First-principles data

alpha-Si3N4 in P31c, no. 159 by r2SCAN -> computed lowest direct band-gap energy E_dir 5.329 eV [experiment: optical gap 5.6 eV (powder, diffuse reflectance edge)]
Ga2In2P3As in R3m, no. 160 by GW (G0W0 from PBE) -> computed lowest direct band-gap energy E_dir 0.864 eV
tausonite (TiSrO3), at 6 GPa by PBE0 -> computed lowest direct band-gap energy E_dir 4.417 eV [experiment: TiSrO3 (cubic perovskite, Pm-3m) at ambient pressure: smallest direct gap 3.75 eV (Γ-Γ)]
Ba2TiSnO6 in P4mm by PBE -> computed lowest direct band-gap energy E_dir 2.840 eV
CuNaCl2 in P4/mmm, no. 123 by GW (G0W0 from PBE) -> computed lowest direct band-gap energy E_dir 2.485 eV
LiPO2 in P4mm, no. 99 by HSE06@PBE -> computed lowest direct band-gap energy E_dir 2.800 eV
GeSiO4 in C2, -1% uniaxial strain along [001] by HSE06@PBE -> computed lowest direct band-gap energy E_dir 6.064 eV
Zr2CaSrO6 in Imm2, no. 44 by PBE0@PBE -> computed lowest direct band-gap energy E_dir 6.434 eV